DFT results

When orthorhombic NbAu5 in No. 65 is calculated with MACE-MPA-0 (machine-learned potential) (remark: doubtful: it relaxed to a cell whose proportions differ from the given one's by over 8%), the polycrystalline shear modulus in the Voigt-Reuss-Hill approximation is 29.13 GPa, the E_VRH is 81.86 GPa, the Poisson's ratio (Hill) is 0.405, the vL (polycrystal) is 3.330 km/s, the polycrystalline shear wave velocity is 1.330 km/s and the Debye temperature from elastic wave velocities is 170.8 K.
When CuBSSe in I212121 is calculated with PET-MAD-S 1.6 (machine-learned potential) (remark: without LO-TO splitting), the highest phonon wavenumber at q = 0 (without LO–TO splitting) is 619 cm^-1.
As measured, BN (hexagonal (layered), P63/mmc) has a smallest direct gap of 6.42 eV (film, 300 K, photocurrent excitation spectroscopy). We ran HSE06 on r-BN (+1.5% uniaxial strain parallel to [11-20]) and found that its computed minimum direct band gap is 6.061 eV.
When monoclinic GeCl4 in No. 15 (pressurized to 3 GPa) is calculated with PET-MAD-S 1.6+D3(BJ) (machine-learned potential) (remark: without LO-TO splitting), the highest phonon wavenumber at q = 0 (without LO–TO splitting) is 457 cm^-1.
In experiments on PdSe2 (orthorhombic puckered pentagonal layered, Pbca), a = 5.77, b = 5.91, c = 7.73 Å (single crystal, 300 K, Pbca setting, single-crystal X-ray diffraction, on the paper's own axes). In experiments on unstrained PdSe2 (distorted pyrite-type orthorhombic, Pbca), the density is 6.77 g/cm³. When orthorhombic PdSe2 in No. 61 (+1% uniaxial strain parallel to [100]) is calculated with PBEsol, the cell parameter a is 6.133 Å, the lattice parameter b is 6.211 Å, the lattice constant c is 6.117 Å, the mass density is 7.536 g/cc, the average nearest-neighbor distance is 2.486 Å and the shortest Pd–X distance (X in the first shell) is 2.561 Å.
We ran PBEsol on rhombohedral Ta2CoAl3 in No. 166 (remark: without LO-TO splitting) and found that its highest phonon wavenumber at q = 0 (without LO–TO splitting) is 552 cm^-1.
When tetragonal Ca3Zn2Ga in No. 123 (biaxially strained by +1% in the (100) plane, cell otherwise fixed) is calculated with HSE06 (remark: without LO-TO splitting), the highest phonon wavenumber at q = 0 (without LO–TO splitting) is 178 cm^-1.
We ran HSEsol+SOC on orthorhombic W2MoC2Si in No. 38 and found that its electronic DOS in a window of about ±0.2 eV centered on the Fermi energy is 0.268 states/eV per atom.
We ran evGW0@r2SCAN on orthorhombic BaCu2HfS4 in No. 23 (uniaxial ε_[100] = +2.4%, ε⊥ = 0) and found that its computed Eg is 2.34 eV.
When tetragonal IrPd3Al4 in No. 123 is calculated with MACE-MPA-0 (machine-learned potential), the polycrystalline shear modulus in the Voigt-Reuss-Hill approximation is 51.45 GPa, the E_VRH is 140.2 GPa, the elastic constant C11 is 213.4 GPa, the elastic constant C12 is 147.3 GPa, the elastic constant C13 is 156.7 GPa and the elastic constant C33 is 186.2 GPa.
We ran LDA on Ba2Zn3 in R-3m and found that its electronic DOS in a window of about ±0.2 eV centered on the Fermi energy is 1.048 states/eV per atom.
We ran r²SCAN on cubic ErNbAl4 in No. 216 and found that its magnetic moment is 0.50 μ_B/atom.
We ran r²SCAN on Mg2LaYZn4In2 in C222 and found that its E_f is -0.40 eV/atom.
When Nb2CdC in P63/mmc is calculated with PBEsol, the lowest optical phonon frequency at Γ (imaginary shown as negative) is 60.61 cm^-1, the phonon resistivity ρph perpendicular to c at room temperature is 48.20 micro-ohm cm, the phonon-limited resistivity along the c axis at room temperature is 36.51 micro-ohm cm, the EPC constant λ is 0.305 and the mean free path le of conduction electrons at room temperature is 5.888 nm.
When tetragonal Li2AlGaSe4 in No. 82 is calculated with HSE06, the conduction-band effective mass is 0.28 m_e.
We ran rev-vdW-DF2 on monoclinic ScSb3Se4Te2 in No. 6 and found that its computed Eg is 0.43 eV.